cubic lithium zinc arsenide (LiZnAs) [No. 216], in the LiZnP lattice / GGA-PBEsol / mean distance to the nearest neighbour: 2.457 Å / mean distance from the As site to its 8 nearest neighbours: 2.457 Å
fluorite-type lanthanum dihydride, (001) plane strained biaxially by +1% / GGA-PBEsol / calculated band gap: 0.0 eV; vs observed: unstrained LaH2 (Fm-3m): band gap 0 eV (a metal, no gap)